CuGaP2Cl4 (Ccce): calculated and measured properties

Volume. Calculations give 24.26 Å³/atom with r2SCAN+rVV10. Experiment gives 24.62 Å³/atom (100 K, diffraction).